Simulation summary

At the PET-OMat-S (machine-learned potential) level, monoclinic Sn₂Ni₃Ag₂ [C2/m, monoclinic] shows a mean atomic volume of 18 Å^3/atom.
At the PET-OMAD-S (machine-learned potential) level, hexagonal Re₃N [P6̄m2, hexagonal] shows a mean atomic volume of 12 Å^3/atom.
At the r²SCAN level, B2 AgLi shows a mean atomic volume of 16 Å^3/atom. In the lab, it shows a volume of 15.90 Å³/atom (diffraction).
According to PBE, tetragonal MnCuO₂ [P4/mmm, tetragonal] has a mean atomic volume of 11 Å^3/atom. Experiment gives MnCuO2 (C2/m) a volume of 11.38 Å³/atom (diffraction).